DFT results

When rhombohedral TiBaO₃ is calculated with RPBE, the calculated band gap is 2.78 eV. Measurements on TiBaO3 (tetragonal, P4mm) find a band gap of 3.2 eV (approximate).

When In₃Ag [I4/mmm] is calculated with DFT (PBEsol), the volume is 22.3 Å³ per atom.

We ran HSE06+D3(BJ) on Mg₄As₂O₉ [P3̄c1] (-3.6% biaxial strain in the (0001) plane) (remark: doubtful: it includes the strain energy of another functional's geometry) and found that its energy relative to the unstrained cell is -7.257 meV/atom.

We ran LAK on Si₂GeSn [P4̄m2] (+1.6% uniaxial strain along [110]) and found that its calculated band gap is 0.62 eV.

When CuLi₃ [Pm3̄m] is calculated with WC (remark: doubtful), the mean Fermi velocity is 6.628 10⁵ m/s.

When an atomically thin sheet of BiSbTe₃ (+1.6% biaxial strain in its plane) is calculated with DFT (PBEsol), the electron affinity is 4.62 eV.

We ran HSE06@PBE on ZnMgSiO₄ [I2₁2₁2₁] (+4.5% shear strain between [010] and [100]) and found that its calculated band gap is 5.27 eV.

We ran PET-OMat-S (machine-learned potential) on AlGa₂InSb₄ [Pmm2] and found that its energy of formation is -0.12 eV per atom.

When Co [Fm3̄m] (spins ferromagnetic) is calculated with DFT (PBEsol), the net moment is 1.61 μB per atom. In the lab, Co (fcc, Fm-3m) shows a saturation moment per atom of 1.7 μB (bulk phase value).

We ran r²SCAN+rVV10 on PtNiCo₂ [I4/mmm] and found that its net moment is 1.24 μB per atom.

We ran DFT (PBE) on NbHfPb₂O₆ [P4mm] and found that its volume is 14.2 Å³ per atom.

When Zn₃MgS₄ [P3m1] (-3.6% uniaxial strain along [0001], other dimensions held) is calculated with HSE06@PBE, the calculated band gap is 3.69 eV. In the lab, Zn0.75Mg0.25S (alloy, P63mc) shows a band gap of 3.95 eV (film, 300 K, optical transmission).

We ran PW91 on Al₄MoTi [Amm2] and found that its density of states within about 0.2 eV of the Fermi level is 0.473 states/eV per atom.

We ran PET-MAD-S 1.6 (machine-learned potential) on CdHgSe2 [P3m1] (-3% biaxial strain in the (11-20) plane) (remark: without LO-TO splitting) and found that its top optical phonon is 187 cm⁻¹.

We ran r²SCAN+D3(BJ) on Janus SnSSe [P3m1] and found that its elastic constant C13 is 11.74 GPa, its elastic constant C33 is 28.92 GPa, its elastic constant C44 is 9.25 GPa and its Poisson's ratio (Hill average) is 0.242.

When NiCuAl3 [P3m1] is calculated with LAK, the density of states within about 0.2 eV of the Fermi level is 0.189 states/eV per atom.

We ran DFT (PBEsol) on ZnSe₂O₅ [C2/c] and found that its mean distance from the Zn site to its 6 nearest neighbours is 2.103 Å.

When Ni₅Pt [Cmmm] (+1% uniaxial strain along [001]) is calculated with DFT (PBE), the longest distance from Ni to its first shell of neighbours is 2.592 Å and the mean transverse strain is -0.355 %.

We ran DFT (PBE) on Zn₈Cr₄Ca [I4/mmm] and found that its largest spin moment on one atom is 2.500 μB.

We ran DFT (PBE) on Sr2RuNbO6 [P4/mmm] (+1.6% biaxial strain in the (110) plane) and found that its density of states within about 0.2 eV of the Fermi level is 0.243 states/eV per atom, its spin polarisation near the Fermi level is -44.44 %, its largest spin moment on one atom is 0.887 μB, its energy relative to the unstrained cell is 5.718 meV/atom and its mean in-plane stress, positive in tension is 4.480 GPa.

We ran DFT (PBEsol) on rhombohedral Al₄C₃ (+3% biaxial strain in the (0001) plane) and found that its hole mass (harmonic mean over directions) is 0.662 m_e.

We ran DFT-LDA on MoTiN₂ [P6₃/mmc] (+2% biaxial strain in the (0001) plane) and found that its lattice constant a is 2.874 Å, its lattice constant c is 10.88 Å, its density is 7.331 g/cm³, its mean distance to the nearest neighbour is 2.142 Å, its shortest distance from Ti to its first shell of neighbours is 2.154 Å and its longest distance from Ti to its first shell of neighbours is 2.154 Å.

When TaNbC2 [Imm2] is calculated with PET-OMAD-S (machine-learned potential) (remark: without LO-TO splitting), the top optical phonon is 556 cm⁻¹.

When Li4AsF [R-3m] is calculated with DFT (PBE), the hole mass (harmonic mean over directions) is 0.358 m_e.

We ran AM05 on Ti₂TaC₂Si [P6̄m2] (+0.8% uniaxial strain along [11-20]) and found that its density of states within about 0.4 eV of the Fermi level is 0.358 states/eV per atom.

When HfZr3O8 [P-4m2] (-2.4% biaxial strain in the (001) plane) is calculated with DFT (PBE) (remark: doubtful), the hole mass (harmonic mean over directions) is 1.207 m_e.

We ran PBE+D4 on Zn₄CdMg₃O₈ [Pm] (+2% uniaxial strain along [001], other dimensions held) and found that its hole mass (harmonic mean over directions) is 0.665 m_e.

We ran DFT (PBE) on full-Heusler AlFeCo₂ and found that its density is 7.206 g/cm³, its mean distance to the nearest neighbour is 2.467 Å, its lattice constant a is 5.698 Å and its mean distance from the Al site to its 8 nearest neighbours is 2.467 Å. Measurements on AlFeCo2 (Fm-3m) find a = 5.73 Å (298 K).

We ran EAM (force field) on CuCo₃ [P6̄m2] and found that its shear modulus (Hill average) is 64.03 GPa, its Young's modulus (Hill average) is 170.0 GPa, its elastic constant C11 is 251.5 GPa, its elastic constant C12 is 139.8 GPa, its elastic constant C13 is 96.52 GPa and its elastic constant C33 is 308.5 GPa.

When Cd₂BaAs₂ [P3̄m1] (on the lattice of BaCd2Sb2) is calculated with DFT (PBEsol), the mean distance to the nearest neighbour is 2.985 Å and the mean distance from the As site to its 4 nearest neighbours is 2.868 Å.

We ran rigid-ion Morse (force field) on Ti₃SrBa₂O₉ [P4mm] (remark: doubtful) and found that its volume is 12.6 Å³ per atom.

We ran HSE06@PBE on Al₃Ga₂InP₆ [Cm] and found that its calculated smallest direct gap is 2.424 eV.